Calculated properties

* Au2ZnSnS3Se (space group P1): PET-MAD-S 1.6 (machine-learned potential) formation energy -0.35 eV atom⁻¹
* NiCuAl2 (space group I-4m2, #119): r2SCAN+rVV10 formation energy -0.38 eV atom⁻¹
* Ti2SnN (space group R-3m, #166): DFT (r2SCAN) formation energy -1.13 eV atom⁻¹
* Ca2N2Cl (space group C2/c, #15): PET-OMAD-S (machine-learned potential) formation energy -1.33 eV atom⁻¹
* Cu3Al (space group I4/mmm): PET-OMAD-S (machine-learned potential) formation energy -0.20 eV atom⁻¹ [expt.: Cu3Al (phase not stated): formation enthalpy -16.8 kcal/mol (298 K)]
* yttrium bromide (YBr3) (space group R-3, #148): PET-OMat-S (machine-learned potential) (remark: doubtful: it includes the strain energy of another functional's geometry) formation energy -2.07 eV atom⁻¹ [expt.: formation enthalpy -845.6 kJ/mol (298 K, solution calorimetry in 4 N HX)]
* CdBeSeTe (space group P3m1, #156): PET-OMat-S (machine-learned potential) formation energy -0.45 eV atom⁻¹
* AgInS2 (space group P-4m2): PBEsol+D3(BJ) formation energy -0.46 eV atom⁻¹
* Ti2CAs (space group P63/mmc): rev-vdW-DF2 formation energy -0.98 eV atom⁻¹
* orthorhombic VIr: DFT (r2SCAN) formation energy -0.60 eV atom⁻¹
* TaCo2B2 (space group I4/mmm, #139): DFT (r2SCAN) formation energy -0.51 eV atom⁻¹
* NiCu5 (space group P-6m2, #187): hybrid DFT (HSE06) (remark: doubtful: it includes the strain energy of another functional's geometry) formation energy 0.06 eV atom⁻¹
* Zn4SSe2Te (space group Pmm2): DFT (r2SCAN) formation energy -0.78 eV atom⁻¹
* Zr2S3Se (space group P3m1, #156): r2SCAN+D3(BJ) formation energy -1.59 eV atom⁻¹
* PtAlF6 (space group C2/m, #12): hybrid DFT (HSE06) (remark: doubtful: it includes the strain energy of another functional's geometry) formation energy -2.27 eV atom⁻¹
* BiSb3Se4Te2 (space group Cm): PET-OMAD-S+D3(BJ) (machine-learned potential) formation energy -0.24 eV atom⁻¹
* CsAgSi2 (space group P42/mmc, #131): vdW-DF2 formation energy 0.32 eV atom⁻¹
* MgGeSe2 (space group R-3m, #166): optB88-vdW formation energy -0.82 eV atom⁻¹
* Sn3Pb5 (space group P-43m, #215): DFT (r2SCAN) formation energy 0.13 eV atom⁻¹
* ZrAuGa2 (space group P4/mmm, #123): hybrid DFT (HSE06) formation energy -0.58 eV atom⁻¹
* Li2TlAsI6 (space group R-3): WC formation energy -0.86 eV atom⁻¹
* CsLiGeF6 (space group P312, #149): r2SCAN+D3(BJ)-ATM formation energy -2.99 eV atom⁻¹
* Sr3BrCl5 (space group Amm2, #38): optB88-vdW formation energy -2.72 eV atom⁻¹
* Cd5S4Te (space group I-4m2, #119): hybrid DFT (HSE06) (remark: doubtful: it includes the strain energy of another functional's geometry) formation energy -0.73 eV atom⁻¹